First-principles data

formula  space group  case  theory  volume [Å³ per atom]  lab value
MgTeSe (Se content 89.6%)  P63mc  disordered solid solution  r²SCAN+rVV10  27  -
GdAlO3  R-3c  -  r2SCAN  10  GdAlO3 (Pnma): volume 10.38 Å³/atom (295 K, diffraction)
Mo3Si0.25Ga0.75  Pm-3n  disordered solid solution  r2SCAN  15  -
Al3FeC3  R-3m  disordered solid solution  r2SCAN  11  -
CuSc0.367Ga0.633O2  R-3m  disordered solid solution  r2SCAN  12  -
Cr0.25Ni0.75Si  P213  random alloy  r2SCAN  11  -
ScGe0.733Ga0.267  Cmcm  disordered solid solution  r2SCAN  19  -
Nb2CP MAX phase  -  -  r2SCAN  14  -
HgSbAs  R3m  -  r²SCAN+rVV10  29  -
wolframite-type InTaO4  -  -  r2SCAN  12  volume 11.98 Å³/atom (diffraction)
clinoenstatite (MgSiO3)  P21/c  -  r2SCAN  10  volume 10.61 Å³/atom (diffraction)
ZrTaC2  R-3m  -  r2SCAN  12  -
CuGeAsS  R3m  -  r2SCAN  20  -
Mg2Ge0.371Si0.629  Fm-3m  random alloy  r2SCAN  21  -
Nb3Te0.25Pb0.75  Pm-3n  random alloy  r2SCAN  19  -
BaCaPtAl  R3m  -  r²SCAN+rVV10  33  -